According to LDA, Nb3Al2Li3O12 in R3 has an atomic volume of 9.6 Å^3/atom.
At the HSE06 level, BiSrO2Cl in I4mm shows an atomic volume of 20.5 Å^3/atom.
At the r²SCAN+rVV10 level, chalcopyrite cadmium germanium phosphide in I-42d shows an atomic volume of 22.2 Å^3/atom. When it is measured, the volume is 22.15 Å³/atom (diffraction).
At the r²SCAN+rVV10 level, Sn2Sb2Te5 in P-3m1 shows an atomic volume of 32.3 Å^3/atom.
According to r²SCAN, In2MgLi in Pmm2 has an atomic volume of 21.4 Å^3/atom.
According to r²SCAN+rVV10, silicon dioxide (SiO2) in P4nc has an atomic volume of 14.4 Å^3/atom. In the lab, SiO2 (P3121) shows a volume of 12.56 Å³/atom (diffraction).
According to r²SCAN+rVV10, Ga(NH3)F3 in Aem2 has an atomic volume of 8.8 Å^3/atom. As measured, Ga(NH3)F3 (Aem2) has a volume of 9.14 Å³/atom (diffraction).
At the r²SCAN level, Pd3K2Se4 in Fddd shows an atomic volume of 25.8 Å^3/atom.
At the HSE06 level, In4GeSiS4 in P2_1/m shows an atomic volume of 27.8 Å^3/atom.
At the r²SCAN level, Li10Hf2MoN8 in C2/m shows an atomic volume of 9.8 Å^3/atom.
At the r²SCAN+rVV10 level, K2ZnI4 in P21 shows an atomic volume of 39.8 Å^3/atom.
At the PBE level, K6PtTe2 in Fm-3m shows an atomic volume of 41.2 Å^3/atom.
According to r²SCAN, KCa4B3O9 in Ama2 has an atomic volume of 11.7 Å^3/atom. As measured, KCa4B3O9 (Ama2) has a volume of 11.73 Å³/atom (296 K, diffraction).
According to HSE06+D3, mercury(II) bromide (HgBr2) in Cmc2_1 has an atomic volume of 31.3 Å^3/atom. As measured, it has a volume of 32.73 Å³/atom (diffraction).
At the r²SCAN level, TbNi2As2 in P4/nmm shows an atomic volume of 15.9 Å^3/atom.
At the rev-vdW-DF2 level, Zr3I2Br4 in Cm shows an atomic volume of 27.0 Å^3/atom.